Computed values

compound & symmetry & case & functional & remark & top zone-centre optical mode [cm^-1] & experimental value \\
\hline
A15 AuNb3 & - & +1% biaxial strain parallel to (110) & r2SCAN & without LO-TO splitting & 214 & - \\
Au3Cu3Hf3Ti2Zr & No. 35 & - & r2SCAN & without LO-TO splitting & 252 & - \\
Si & No. 12 & under 2 GPa & r2SCAN & without LO-TO splitting & 554 & Si (Fd-3m) at ambient pressure: highest zone-centre phonon = 520 cm⁻¹ (Raman scattering) \\
ordered In0.4Al0.6P0.4Sb0.6 & No. 160 & under 2 GPa & r2SCAN & without LO-TO splitting & 444 & - \\
ordered Mg0.5Cd0.25Zn0.25Se & No. 115 & ε_biax = +2% in the (110) plane, all other strains zero & r2SCAN & without LO-TO splitting & 321 & - \\
AlAs6In5 & No. 156 & uniaxial strain ε = -0.75% along [1-100] & r2SCAN & without LO-TO splitting & 356 & - \\
NbC & Cmcm & on the lattice of NbB & PET-OMat-S (machine-learned potential) & without LO-TO splitting & 511 & - \\
LaS4Sc3 & No. 221 & -0.75% biaxial strain parallel to (001) & HSE06 & without LO-TO splitting & 399 & - \\
Cu4NbPt & No. 216 & +0.8% biaxial strain parallel to (110) & r2SCAN & without LO-TO splitting & 374 & - \\
PbCdSe2 & P4/nmm & - & PBEsol & without LO-TO splitting & 162 & - \\
Ga4Pb & I4/m & - & r2SCAN & without LO-TO splitting & 156 & - \\
CGe3Si3Sn & No. 156 & - & HSE06 & without LO-TO splitting & 722 & - \\
AgSScSe & No. 8 & ε_biax = -3% in the (010) plane, all other strains zero & MACE-MPA-0 (machine-learned potential) & without LO-TO splitting & 296 & - \\
Al6As3GaP4 & No. 160 & +2% biaxial strain parallel to (11-20) & r2SCAN & without LO-TO splitting & 454 & - \\
CuIr2Zn3 & No. 65 & - & HSE06 & without LO-TO splitting & 255 & - \\
In2SSn2Te4 & No. 164 & - & r²SCAN+rVV10 & without LO-TO splitting & 189 & - \\
CSiSn2 & No. 160 & - & PBEsol & without LO-TO splitting & 778 & - \\
LuO4V & No. 13 & - & PBEsol & without LO-TO splitting & 835 & LuO4V (I41/amd): highest zone-centre phonon = 901 cm⁻¹ (Raman) \\
MgYAuGa & F-43m & -1% uniaxial strain along [110] & HSE06 & without LO-TO splitting & 218 & - \\
GeO2 & No. 141 & - & vdW-DF3-opt1 & without LO-TO splitting & 788 & GeO2 (rutile, P42/mnm): highest zone-centre phonon = 870 cm⁻¹ (B2g Raman) \\
LaPt2Y & No. 38 & +1.6% biaxial strain parallel to (001) & r2SCAN & without LO-TO splitting & 152 & - \\
Al2Cs2P2S & No. 12 & - & r2SCAN & without LO-TO splitting & 438 & - \\
KLiSn2Br6 & R3 & - & r2SCAN & without LO-TO splitting & 191 & - \\
Be3CdZn3S7 & R3m & - & r2SCAN & without LO-TO splitting & 640 & - \\